TeO2 [Fdd2], +3% biaxial strain in the (001) plane
functional: DFT-HSE06
calculated band gap: 4.08 eV
lab value: unstrained TeO2 (P41212): band gap = 3.58 eV (powder, 295 K, diffuse reflectance)

LaIr2Al3 [P6/mmm, no. 191]
functional: DFT-r2SCAN
calculated band gap: 0.00 eV

V5Ni [Cmmm, no. 65], at 6 gigapascals
functional: DFT-PBEsol
lowest optical phonon at the zone centre (negative if imaginary): 150.3 cm⁻¹

Zr6NiGa2 [P-62m, no. 189], at 4 gigapascals
functional: DFT-r2SCAN
change in volume: -3.262 %